DFT results

compound & space group & case & theory & remark & result & experiment \\
\hline
rhombohedral TiZr$_3$S$_8$ & #166 & - & LDA & - & theoretical band gap 0.33 eV & - \\
rhombohedral Al$_2$In$_2$AsSb$_3$ & #160 & cell parameters taken from In$_2$Al$_2$PSb$_3$ & r2SCAN & - & lowest zone-center optical phonon frequency (negative if imaginary) 29.16 cm⁻¹ & - \\
ReMoS3Te & P3m1 & at 1.5 GPa & r2SCAN+D3(BJ) & - & lowest zone-center optical phonon frequency (negative if imaginary) 30.38 cm⁻¹ & - \\
rhombohedral IrRbS$_2$ & #166 & - & PBEsol & - & CBM effective mass 0.35 m_e & - \\
trigonal ZnCoSr$_2$O$_2$Se$_2$ & #156 & [11$\bar{2}$0] axis strained uniaxially by -1% & PBEsol & not the ground state & lowest zone-center optical phonon frequency (negative if imaginary) 57.10 cm⁻¹ & - \\
tetragonal Fe$_2$B & #140 & at 16 GPa & PBEsol & without LO-TO splitting & top zone-centre optical mode 634 cm⁻¹ & - \\
rhombohedral ZnCd$_4$SSe$_4$ & #160 & - & PBEsol & - & lowest zone-center optical phonon frequency (negative if imaginary) 24.99 cm⁻¹ & - \\
SrHfO3 & R-3 & +2% biaxial strain in the (0001) plane, other dimensions held & TPSSh & - & theoretical smallest valence-to-conduction band gap at the same k-point 5.473 eV & SrHfO3 (Pnma): band gap 6.1 eV (film, spectroscopic ellipsometry) \\
orthorhombic AsNO & #24 & - & vdW-DF2 & - & theoretical band gap 1.49 eV & - \\
orthorhombic LiO$_8$ & #22 & - & PBEsol & - & theoretical band gap 0.00 eV & - \\
orthorhombic BeCsBr$_3$ & #36 & - & PBEsol & - & formation energy per atom -1.52 eV per atom & - \\
hexagonal V$_2$GeN & #194 & - & r2SCAN+SOC & - & DOS within ~0.2 eV of E$_F$ 0.843 states/eV per atom & - \\
trigonal Ga$_2$Mg$_2$Se$_3$Te$_2$ & #164 & - & rev-vdW-DF2 & - & volume 26.2 Å³ per atom & - \\
orthorhombic ZnMgSSe & #25 & - & HSE12 & - & theoretical band gap 3.52 eV & - \\
trigonal Pt$_2$TiLaGe$_2$ & #164 & cell parameters taken from LaScPt$_2$Ge$_2$ & MS-B86bl & - & DOS within ~0.2 eV of E$_F$ 0.656 states/eV per atom & - \\
tetragonal AlGaBaSe$_4$ & #125 & - & PET-MAD-S 1.6 (machine-learned potential) & - & volume 29.3 Å³ per atom & - \\